{"formula": "Pd2In3", "sg": "P-3m1", "measured": "formation enthalpy -276.1 kJ/mol (powder, 320 K, tin solution calorimetry)", "xc": "vdW-DF-cx", "enthalpy of formation [eV atom⁻¹]": -0.47}
{"formula": "Ca-Mg-Bi compound CaMg2Bi2", "sg": "P-3m1", "xc": "vdW-DF-cx", "enthalpy of formation [eV atom⁻¹]": -0.59}
{"formula": "Lu-Sn compound Lu5Sn3", "sg": "P6_3/mcm", "xc": "PBE+D3", "enthalpy of formation [eV atom⁻¹]": -0.69}
{"formula": "Li2 O6 Te1 W1", "sg": "P2_1/c", "xc": "DFT-PBEsol", "enthalpy of formation [eV atom⁻¹]": -1.92}
{"formula": "GdRh2", "sg": "Fd-3m", "measured": "formation enthalpy -196.2 kJ/mol, or -0.6778 eV/atom (powder, direct synthesis calorimetry)", "xc": "revPBE", "enthalpy of formation [eV atom⁻¹]": -0.71}
{"formula": "defect chalcopyrite ZnIn2Te4", "xc": "LAK", "enthalpy of formation [eV atom⁻¹]": -0.55}
{"formula": "Cl1 Li1 O4", "sg": "Pnma", "measured": "formation enthalpy -381 kJ/mol (298.15 K)", "xc": "LAK", "enthalpy of formation [eV atom⁻¹]": -0.65}
{"formula": "tungsten oxide (W18O49)", "sg": "P2/m", "measured": "formation enthalpy -2.13 eV/atom (monoclinic)", "xc": "DFT-r2SCAN", "enthalpy of formation [eV atom⁻¹]": -2.31}
{"formula": "KCN", "sg": "Pmmn", "measured": "KCN (Fm-3m): formation enthalpy -0.3904 eV/atom (298 K)", "xc": "PBE0", "enthalpy of formation [eV atom⁻¹]": -0.29}
{"formula": "Mn2SiO4", "sg": "Pnma", "measured": "formation enthalpy -1730.5 kJ/mol, or -2.5622 eV/atom (298 K)", "xc": "BEEF-vdW", "enthalpy of formation [eV atom⁻¹]": -2.09}
{"formula": "Ba2 Ca1 Cu2 O8 Tl2", "sg": "I4/mmm", "xc": "r2SCAN, corrected for spin-orbit coupling", "enthalpy of formation [eV atom⁻¹]": -1.70}
{"formula": "CsCl-type TlBr", "sg": "Pm-3m", "measured": "formation enthalpy -172 kJ/mol (298 K)", "xc": "AM05", "enthalpy of formation [eV atom⁻¹]": -0.77}
{"formula": "chalcopyrite ZnSnAs2", "measured": "formation enthalpy -58.6 kJ/mol, or -0.152 eV/atom", "xc": "RPBE", "enthalpy of formation [eV atom⁻¹]": -0.17}
{"formula": "γ-CuI", "sg": "F-43m", "measured": "formation enthalpy -68 kJ/mol (zincblende)", "xc": "PET-OMat (a learned potential that was trained on PBE), at its own relaxed structure and not DFT's", "enthalpy of formation [eV atom⁻¹]": -0.15}
{"formula": "B1 GdN", "measured": "formation enthalpy -331 kJ/mol (rock salt)", "xc": "rVV10", "enthalpy of formation [eV atom⁻¹]": -1.69}
{"formula": "Gd-Pd compound GdPd", "sg": "Cmcm", "measured": "formation enthalpy -165 kJ/mol, or -0.856 eV per atom (by direct synthesis calorimetry)", "xc": "vdW-DF3-opt2", "enthalpy of formation [eV atom⁻¹]": -0.89}